Within GGA-PBEsol, TiSi2 (space group I4/mmm) is found to have a volume per atom of 13.9 A^3/atom. Measurements on TiSi2 (Fddd) find a volume of 14.14 Å³/atom (diffraction).
Y2C (space group R-3m, rhombohedral) (at 4.5 gigapascals) was studied in GGA-PBE, where its average DOS within approximately ±0.2 eV of the Fermi level equals 0.908 states/eV per atom and its mean Fermi speed equals 2.345 10⁵ m/s.
Au2S (space group Pn-3m, cubic) (at 2 gigapascals) was studied in rSCAN, where its effective mass of electrons equals 0.20 mₑ.
Within r²SCAN, NaCl-type BaS (under biaxial strain of +1.5% in the (111) plane) is found to have an effective mass of electrons of 0.45 mₑ.
Within RPBE, B11 AgZr (space group P4/nmm, tetragonal) (at 6 gigapascals) is found to have an average DOS within approximately ±0.2 eV of the Fermi level of 0.560 states/eV per atom and a mean Fermi speed of 4.965 10⁵ m/s.
rock-salt ScSb was studied in GGA-PBE, where its average DOS within approximately ±0.2 eV of the Fermi level equals 0.180 states/eV per atom, its mean Fermi speed equals 6.580 10⁵ m/s, its Voigt–Reuss–Hill shear modulus equals 36.10 GPa, its Hill-averaged Young's modulus equals 91.72 GPa, its elastic stiffness coefficient c11 equals 153.0 GPa and its elastic stiffness coefficient c12 equals 23.35 GPa.
L12 Al3Lu was studied in r²SCAN, where its bulk resistivity at room temperature equals 7.0 μΩ-cm.
CsO3Cl (space group R3m) was studied in GW (G0W0@PBE) (remark: doubtful: the step to a band edge, which was taken from another method's bands, may not hold here), where its theoretical minimum direct band gap equals 8.747 eV.
Within GGA-PBE, TaRu2Ti (space group P4/mmm, tetragonal) is found to have a theoretical band-gap energy of 0.00 eV.
Within GGA-PBEsol, CsCl-type AlCo (+1.5% uniaxial strain parallel to [110]) (remark: doubtful) is found to have a mean Fermi speed of 2.904 10⁵ m/s.
Within GGA-PBEsol, ordered Al0.5Ga0.5N (space group P-4m2, tetragonal) (remark: without LO-TO splitting) is found to have a top zone-centre optical mode of 767 1/cm.
TiZrC (space group R3m, rhombohedral) was studied in PET-OMat-S (machine-learned potential), where its ΔHf equals -0.63 eV per atom.